Simulation summary

rock-salt InAs
functional: PBEsol
volume: 22.6 Å³/atom
lab value: InAs (F-43m): volume = 27.79 Å³/atom (diffraction)

Ga (space group Cmcm), at 9 GPa
functional: HSE06
volume: 16.5 Å³/atom
lab value: Ga (Cmcm) at ambient pressure: volume = 18.68 Å³/atom (257 K, diffraction)

Hf2O (space group Pnnm)
functional: N12
volume: 14.8 Å³/atom

Fe2CrCSn (space group P4/mmm), -3% uniaxial strain along [001]
functional: PBEsol
volume: 11.2 Å³/atom

rock-salt InN (space group Fm-3m)
functional: PBEsol+D3
volume: 12.3 Å³/atom
lab value: InN (P63mc): volume = 15.39 Å³/atom (diffraction)

NiAs-type PtSn
functional: r²SCAN+SOC
volume: 20.2 Å³/atom
lab value: volume = 19.81 Å³/atom (diffraction)

ZrPtAl (space group P-62m)
functional: r2SCAN
remark: doubtful: it relaxed to a cell whose proportions differ from the given one's by over 8%
volume: 17.7 Å³/atom

Co2MnAl (space group P4/mmm)
functional: HSE06
remark: doubtful
volume: 12.7 Å³/atom

TaVIr6Al4 (space group I4/mmm), +2.4% [001] uniaxial strain
functional: HSE06
volume: 13.9 Å³/atom

CsVN2 (space group Fd-3m)
functional: PBEsol+SOC
volume: 17.7 Å³/atom

Ag2Au2SnPbO4 (space group C2)
functional: PBEsol
volume: 16.7 Å³/atom

SiGe (space group Amm2)
functional: PET-MAD-S 1.6 (machine-learned potential)
volume: 21.4 Å³/atom

ordered Sn0.375Si0.125Ge0.5 (space group Cm)
functional: HSE06
volume: 27.0 Å³/atom

benitoite-type BaSi4O9
functional: PBEsol
volume: 12.3 Å³/atom

Pb2TiHfO6 (space group P4mm)
functional: MACE-MPA-0 (machine-learned potential)
volume: 13.8 Å³/atom

Zr2V2SnGe (space group Imma)
functional: HSE12s
volume: 18.0 Å³/atom

C40 VSi2 (space group P6222), -2.4% uniaxial strain along [11-20]
functional: OFR2
volume: 12.2 Å³/atom
lab value: unstrained VSi2 (P6422): volume = 12.82 Å³/atom (diffraction)

CsAs (space group Cmcm)
functional: r2SCAN
volume: 39.1 Å³/atom
lab value: CsAs (P-62m): volume = 37.44 Å³/atom (diffraction)

Be2Zn3SSe4 (space group R3m), at 2 GPa
functional: HSE06
volume: 19.5 Å³/atom

LuMo5 (space group P4/mmm), -0.5% [100] uniaxial strain
functional: HSE12+SOC
volume: 16.8 Å³/atom

SnS2 (space group Fd-3m), -3.6% [001] uniaxial strain
functional: r2SCAN
volume: 23.4 Å³/atom

Mg2AuAg (space group I-4m2)
functional: PBEsol
volume: 17.3 Å³/atom

Ga2S2Te (space group I4_1md)
functional: PET-MAD-S 1.6 (machine-learned potential)
volume: 25.9 Å³/atom

orthorhombic BaNi2P4
functional: PET-OMat-S (machine-learned potential)
remark: doubtful
volume: 17.8 Å³/atom